We ran LAK on MoMn (space group R-3m) (remark: not the ground state) and found that its magnetization M is 1.26 μB per atom. As measured, GaN (P63mc) has a volume of 11.52 Å³/atom (diffraction). We ran rev-vdW-DF2 on hexagonal gallium nitride and found that its V/N is 11.6 Å3/atom. When As1 Te1 (space group P63/mmc) (started as wurtzite) is calculated with GGA-PBE, the V/N is 32.2 Å3/atom. When Pd4GeSi (space group Pmmn) is calculated with GGA-PBE, the V/N is 14.9 Å3/atom. We ran LDA on Ag1 Cl2 Na1 (space group P-3m1) and found that its me* is 0.37 m₀. We ran SevenNet-0 (machine-learned potential) on Au1 C2 N2 Na1 (space group R-3) and found that its lowest zone-centre optic mode frequency (negative when imaginary) is 24.30 1/cm. When WMoS2Se2 (alloy, P63/mmc) is measured, the optical gap is 1.74 eV (nanostructure, UV-Vis absorbance). We ran PBE+D3(BJ) on WMoS2Se2 (space group P-6m2) (at 4 GPa) and found that its computed Eg (direct) is 0.861 eV. When Li4 Mn1 O6 V1 (space group C2/c) is calculated with PBE+U, the magnetization M is 0.33 μB per atom. When Cu3 In2 O6 Y1 (space group C2/m) (+2.4% uniaxial strain along [001], other dimensions held) is calculated with PET-OMAD-S (machine-learned potential), the strain-induced change in total energy is 6.805 meV atom⁻¹ and the σ (uniaxial, tension positive) is 6.332 GPa. When Sn3Si5 (space group P-43m) (+2.4% uniaxial strain along [111], other dimensions held) is calculated with WC, the computed VBM–CBM gap is 0.25 eV. When LiAuBr2 (space group R-3m) is calculated with SCAN (remark: doubtful: it includes the strain energy of another functional's geometry), the heat of formation is -0.78 eV per atom. We ran GGA-PBE on Al3 In1 O6 (space group Cm) and found that its heat of formation is -2.35 eV per atom. In experiments on NiZn (Pm-3m), the volume is 12.30 Å³/atom (diffraction). When beta-NiZn (space group Pm-3m) is calculated with CHGNet 0.3.0 (machine-learned potential), the V/N is 12.1 Å3/atom. When Co (P63/mmc) is measured, the bulk modulus is 191.4 GPa (isothermal). When alpha-cobalt (space group P63/mmc) is calculated with MACE-MPA-0 (machine-learned potential), the bulk modulus B0 is 201 GPa. When Al6P2NAs3 (space group P31m) is calculated with GGA-PBE, the lowest zone-centre optic mode frequency (negative when imaginary) is 95.79 1/cm. We ran PBE+D3(BJ) on a 2D sheet of Ag1 Cu1 I2 and found that its ionization energy is 5.13 eV.